Calculated properties

We ran B3LYP on beryllonite (BeNaO4P) and found that its cell volume per atom is 11 Å^3/atom. In experiments on BeNaO4P (P21/c), the volume is 10.65 Å³/atom (diffraction).
We ran PBE0 on gamma-CsI3Pb and found that its cell volume per atom is 49 Å^3/atom. Measurements on it find a volume of 44.39 Å³/atom (293 K, diffraction).
We ran r2SCAN+D3 on tetragonal CsO2 and found that its cell volume per atom is 24 Å^3/atom. In the lab, it shows a volume of 24.55 Å³/atom (diffraction).
When triclinic InP2Se6Tl (space group P-1) is calculated with HSEsol, the cell volume per atom is 27 Å^3/atom. Measurements on it find a volume of 26.06 Å³/atom (175 K, diffraction).
We ran RPBE on tetragonal BCo2 (space group I4/mcm) and found that its cell volume per atom is 9 Å^3/atom. As measured, it has a volume of 8.85 Å³/atom (diffraction).
When rhombohedral BiI3 (space group R-3) is calculated with r2SCANh, the cell volume per atom is 46 Å^3/atom. Experimentally, it has a volume of 42.23 Å³/atom (diffraction).
We ran BEEF-vdW on tetragonal CoGa3 (space group P42/mnm) and found that its cell volume per atom is 16 Å^3/atom. In the lab, CoGa3 (P42/mnm) shows a volume of 15.33 Å³/atom (diffraction).
When monoclinic Cl7Nb3Se5 (space group P21/m) is calculated with vdW-DF3-opt2, the cell volume per atom is 24 Å^3/atom. Experiment gives it a volume of 24.81 Å³/atom (diffraction).
We ran revPBE on cotunnite-type Cl2Sn (space group Pnma) (remark: it relaxed far from the starting structure) and found that its cell volume per atom is 45 Å^3/atom. Experiment gives it a volume of 26.49 Å³/atom (diffraction).
When cubic HoPt2 (space group Fd-3m) is calculated with revPBE, the cell volume per atom is 19 Å^3/atom. In experiments on HoPt2 (Fd-3m), the volume is 18.19 Å³/atom (diffraction).
When triclinic BaI4O12Pd (space group P1) is calculated with LDA, the cell volume per atom is 15 Å^3/atom. When it is measured, the volume is 16.60 Å³/atom (293 K, diffraction).
We ran RPBE on helvite (Be3Mn4O12SSi3) and found that its cell volume per atom is 13 Å^3/atom. Experimentally, it has a volume of 12.14 Å³/atom (diffraction).
When CSnTi2 MAX phase is calculated with r2SCAN+D3, the cell volume per atom is 15 Å^3/atom.
When orthorhombic CNb2 (space group Pnma) is calculated with B3LYP, the cell volume per atom is 14 Å^3/atom.
When marcasite-type As2Ru (space group Pnnm) is calculated with optB88-vdW, the cell volume per atom is 17 Å^3/atom. In the lab, it shows a volume of 16.61 Å³/atom (diffraction).
We ran MS2 on tetragonal AuSi3Sr (space group I4mm) and found that its cell volume per atom is 19 Å^3/atom.
When orthorhombic Au3Tm (space group Pmmn) is calculated with PBE, the cell volume per atom is 20 Å^3/atom. When it is measured, the volume is 18.83 Å³/atom (diffraction).
When InVO4 (space group Cmcm) is calculated with AM05, the cell volume per atom is 14 Å^3/atom. Experimentally, InVO4 (Cmcm) has a volume of 13.53 Å³/atom (diffraction).
We ran vdW-DF3-opt2 on β-CN2Sr and found that its cell volume per atom is 17 Å^3/atom. Experimentally, it has a volume of 17.12 Å³/atom (293 K, diffraction).
When tetragonal H2Mg is calculated with LDA, the cell volume per atom is 10 Å^3/atom. In the lab, H2Mg (P42/mnm) shows a volume of 10.27 Å³/atom (diffraction).
We ran PBE+D3 on otavite (CdCO3) (space group R-3c) and found that its cell volume per atom is 12 Å^3/atom. Experiment gives CdCO3 (R-3c) a volume of 11.39 Å³/atom (diffraction).
We ran BEEF-vdW on rhombohedral N4Th3 (space group R-3m) and found that its cell volume per atom is 17 Å^3/atom. As measured, it has a volume of 16.96 Å³/atom (diffraction).
We ran rVV10 on Ru and found that its cell volume per atom is 14 Å^3/atom. Measurements on it find a volume of 13.57 Å³/atom (diffraction).
We ran rVV10 on orthorhombic Cl2Cr (space group Pnnm) and found that its cell volume per atom is 22 Å^3/atom. In the lab, Cl2Cr (Pnnm) shows a volume of 23.00 Å³/atom (diffraction).
When vacancy-ordered double perovskite Cs2TeBr6 (space group Fm-3m) is calculated with MS2, the cell volume per atom is 38 Å^3/atom. In experiments on it, the volume is 35.85 Å³/atom (diffraction).
When chalcopyrite AgGaS2 (space group I-42d) is calculated with HSE06, the cell volume per atom is 22 Å^3/atom. As measured, AgGaS2 (I-42d) has a volume of 21.30 Å³/atom (diffraction).
We ran optB86b-vdW on Sn2P2S6 (space group Pc) and found that its cell volume per atom is 23 Å^3/atom. In the lab, it shows a volume of 22.86 Å³/atom (diffraction).
We ran PBE on cubic NiSe2 and found that its cell volume per atom is 17 Å^3/atom. As measured, it has a volume of 17.67 Å³/atom (diffraction).
When hexagonal Pb3Y5 (space group P63/mcm) is calculated with B3LYP, the cell volume per atom is 30 Å^3/atom.
When monoclinic CuNb3O8 (space group P21/c) is calculated with AM05, the cell volume per atom is 12 Å^3/atom. When it is measured, the volume is 11.67 Å³/atom (diffraction).
We ran HSE06 on L12 LuPt3 (space group Pm-3m) and found that its cell volume per atom is 17 Å^3/atom. Experiment gives it a volume of 16.33 Å³/atom (diffraction).
We ran r2SCAN+D4 on infinite-layer LaNiO2 and found that its cell volume per atom is 13 Å^3/atom.